Computed values

We ran r2SCAN+U on CaCuMn2O6 (Cmmm) and found that its computed band gap E$_{g}$ is 0.1 eV.
We ran GW (G0W0@r2SCAN) on orthorhombic lithium carbonate (C222$_{1}$) (start: r²SCAN) and found that its computed band gap E$_{g}$ is 9.4 eV. When Li2CO3 (C2/c) is measured, the optical gap is 7.5 eV (roughly, between 7.1 and 7.6 eV by the onset's assumed shape, at 295 K, by reflection electron energy loss spectroscopy).
When rhombohedral RbLaSe$_{2}$ (R$\bar{3}$m) is calculated with HSE06, the computed band gap E$_{g}$ is 3.0 eV.
When tetragonal Rb$_{2}$FePdF$_{6}$ (I4/mmm) is calculated with r2SCAN+U, the computed band gap E$_{g}$ is 0.5 eV.
When cubic bismuth platinate (Fd$\bar{3}$m) is calculated with HSE06, the computed band gap E$_{g}$ is 2.1 eV.
We ran HSE06 on Rb2K2AuSb (P-6m2) and found that its computed band gap E$_{g}$ is 1.3 eV.
When LBO (LiB3O5) (Pna21) is calculated with DD-r2SCANH, the computed band gap E$_{g}$ is 10.8 eV. In experiments on it, the optical gap is 8.0 eV (single crystal, absorption edge at 155 nm).
When monoclinic RbAgCuCl$_{3}$ (P2$_{1}$) is calculated with HSE06, the computed band gap E$_{g}$ is 2.7 eV.